Computed values

- WMoSe2Te2 in Pmn21, sheet, 2 layers: LDA (remark: doubtful) workfunction 4.73 eV
- Sb$_{2}$Se$_{2}$Te, neutral V$_\text{Sb}$ defect (next to 6 Se) in a sheet, with -1.5% equibiaxial in-plane strain applied to a 35-atom cell: PBE (remark: doubtful) workfunction 5.50 eV
- hexagonal SnNi$_{3}$, (0001)-oriented surface, 10.6 Å thin film: optB88-vdW (remark: doubtful) electronic DOS in a window of about ±0.2 eV centered on the Fermi energy 0.896 states/eV per atom
- ordered Ta$_{0.5}$Nb$_{0.5}$SSe in C2/m, #12: PET-OMat-S (machine-learned potential) (remark: doubtful: it includes the strain energy of another functional's geometry) formation energy -0.90 eV/atom
- InSc$_{2}$Y$_{2}$N$_{5}$ in Cm, #8, neutral In$_\text{Sc}$ defect (site 2 of 2), periodic cell with 30 atoms: PBEsol avg. 1NN radial relaxation around the defect (+ outward, − inward) 0.078 Å, maximum change in position of a host atom 0.127 Å
- hexagonal CdCsBr$_{3}$, (10$\bar{1}$0)-oriented surface, 19.8 Å thin film: r2SCAN+D4 E$_{vac}$ − E$_{CBM}$ 2.42 eV
- wurtzite ZnS in P63mc, (10-10) surface, 6.6 Å film: PBE+D3 E$_{vac}$ − E$_{CBM}$ 3.48 eV; vs experimental value: ZnS (cubic, F-43m): electron affinity 3.9 eV (298 K)
- SnGe2O6 in C2/c, (001) surface, 8.0 Å film: PBE E$_{vac}$ − E$_{CBM}$ 5.93 eV
- ordered SnS$_{0.5}$Se$_{0.5}$ in Pmn2$_{1}$, #31, (100)-oriented surface, 6.2 Å thin film: PBE ionization energy 5.10 eV
- ThCr2Si2-type Ru$_{2}$BaAs$_{2}$ in I4/mmm, #139, (101)-oriented surface, 4.0 Å thin film: r²SCAN E$_{vac}$ − E$_{CBM}$ 4.15 eV
- lonsdaleite Ge, (11$\bar{2}$0)-oriented surface, H-capped slab of thickness 10.0 Å: PBE (remark: doubtful: it includes the strain energy of another functional's geometry) surface formation energy with respect to the bulk and H$_{2}$ molecules 0.241 J m⁻²
- ZnAg$_{2}$SiO$_{4}$ in Pc, #7, Ga$_\text{Si}$ defect, 1 of 4 replaced: r²SCAN calculated max. energy gap near E$_{F}$ 0.925 eV, calculated occupied-unoccupied gap 0.000 eV
- wurtzite MgTe in P63mc, neutral Mg vacancy, 36-atom cell: HSEsol calculated max. energy gap near E$_{F}$ 2.478 eV, total spin magnetic moment of the cell 2 μB, largest local magnetic moment (spin contribution) 0.294 μB; vs experimental value: undoped MgTe (β, wurtzite, P63mc): band gap 3.49 eV (direct)
- BaSn in Cmcm, (100) surface, 10.7 Å film: WC electronic DOS in a window of about ±0.2 eV centered on the Fermi energy 0.952 states/eV per atom
- ordered Sn$_{0.5}$Ge$_{0.5}$Bi$_{2}$Se$_{4}$ in Cm, #8, ultrathin sheet, 1L nanosheet: rev-vdW-DF2 formation energy -0.31 eV/atom
- α-quartz SiO2 in P3221, neutral O interstitial, 27-atom cell, O-rich: MACE-MPA-0+D3(BJ) (machine-learned potential) formation enthalpy 2.08 eV
- Ag$_{3}$Ni in P4/mmm, #123: PBEsol length of lattice vector a 2.817 Å, cell parameter along the c axis 7.564 Å, crystallographic density D$_{x}$ 10.58 g/cm³, avg. NN distance r$_{NN}$ 2.677 Å, shortest nearest-neighbor distance 2.631 Å
- InCuTe$_{2}$ in P$\bar{4}$m2, #115, ultrathin sheet, 1L nanosheet: PBE+D3(BJ) cleavage energy E$_{cl}$ 0.47 J m⁻²
- 3C-SiC in F-43m, (110) surface, 7.8 Å film, hydrogen-capped: HSE06@PBE E$_{vac}$ − E$_{CBM}$ 2.67 eV
- 3R-InAgO$_{2}$: PBE length of lattice vector a 3.337 Å, cell parameter along the c axis 19.08 Å, crystallographic density D$_{x}$ 6.892 g/cm³, avg. NN distance r$_{NN}$ 2.127 Å, mean bond length at the In site for 6-fold coordination 2.209 Å; vs experimental value: a = 3.276, c = 18.875 Å (3-layer polytype, powder X-ray diffraction)
- AlYO$_{3}$ in Pnma, #62: PBEsol formation energy -3.44 eV/atom; vs experimental value: formation enthalpy -1813.4 kJ/mol (perovskite, 298 K)
- In3Ga2P5 in I-4m2: PET-OMAD-S (machine-learned potential) K$_{0}$ 70 GPa
- RuO$_{2}$ in P4$_{2}$/mnm, #136, N$_\text{O}$ defect, 1 of 16 replaced: MACE-MPA-0 (machine-learned potential) ΔE$_{sub}$ 2.71 eV
- ordered In$_{0.5}$Al$_{0.5}$B$_{2}$N$_{3}$ in Cm, #8: MACE-MPA-0 (machine-learned potential) G$_{Hill}$ 133.4 GPa, Hill-averaged Young's modulus 338.8 GPa, ω$_{max}$(Γ) of the simulation cell 1097 1/cm